Simulation summary

According to DFT-r2SCAN, tetragonal SnAuNi (space group I4/mmm) (uniaxial [100] strain of -0.75%) (remark: without LO-TO splitting) has an ω_max(Γ) of 199 cm^-1. According to GFN1-xTB (tight binding), Ga3AlPAs3 (space group R3m) (at 2 GPa) (remark: without LO-TO splitting) has an ω_max(Γ) of 357 cm^-1. At the DFT-HSE06 level, B20 RuSi (remark: without LO-TO splitting) shows an ω_max(Γ) of 459 cm^-1. At the r²SCAN+D3(BJ)-ATM level, monoclinic OsCs2O2Br4 (space group C2/m) (remark: without LO-TO splitting) shows an ω_max(Γ) of 953 cm^-1. At the DFT-r2SCAN level, tetragonal RbCsGeBr4 (space group I4mm) (-2% isotropic strain within the (110) plane) (remark: without LO-TO splitting) shows an ω_max(Γ) of 138 cm^-1. At the DFT-r2SCAN level, Sc2GaAlN4 (space group P4/mmm) (at 3 GPa) (remark: without LO-TO splitting) shows an ω_max(Γ) of 764 cm^-1. According to PET-OMAD-S (machine-learned potential), tetragonal ZnAg2Ti (space group I4/mmm) (remark: without LO-TO splitting) has an ω_max(Γ) of 216 cm^-1. At the DFT-PBEsol level, orthorhombic ordered Sb1.5P0.5As2Ga (space group Imm2) (remark: without LO-TO splitting) shows an ω_max(Γ) of 324 cm^-1. According to DFT-HSE06, hexagonal ordered NbSe0.75S0.25 (space group P-6m2) (remark: without LO-TO splitting) has an ω_max(Γ) of 381 cm^-1. According to DFT-PBEsol, w-BN (space group P63mc) (+2.25% [1-100]/[11-20] shear strain) (remark: without LO-TO splitting) has an ω_max(Γ) of 1118 cm^-1. When unstrained BN (hexagonal, P63/mmc) is measured, the highest zone-centre phonon is 1370 cm⁻¹ (Lorentz oscillator parameters from literature infrared data). According to DFT-PBEsol, orthorhombic AuWTi2 (space group Ama2) (remark: without LO-TO splitting) has an ω_max(Γ) of 350 cm^-1. At the DFT-PBEsol level, tetragonal SnPb7Te8 (space group P4/mmm) (remark: without LO-TO splitting) shows an ω_max(Γ) of 102 cm^-1. At the DFT-PBEsol level, orthorhombic Ir5Cr (space group Cmmm) (fixed CrCu5 cell) (remark: without LO-TO splitting) shows an ω_max(Γ) of 338 cm^-1. According to DFT-PBEsol, rhombohedral MgGeN2 (space group R-3m) (+1.5% isotropic strain within the (10-10) plane) (remark: without LO-TO splitting) has an ω_max(Γ) of 652 cm^-1. According to PET-OMat-S (machine-learned potential), monoclinic BiScO4 (space group C2/c) (fixed YBiO4 cell) (remark: without LO-TO splitting) has an ω_max(Γ) of 549 cm^-1. At the PET-OMAD-S (machine-learned potential) level, orthorhombic NiPtRu2 (space group Pmmm) (remark: without LO-TO splitting) shows an ω_max(Γ) of 230 cm^-1.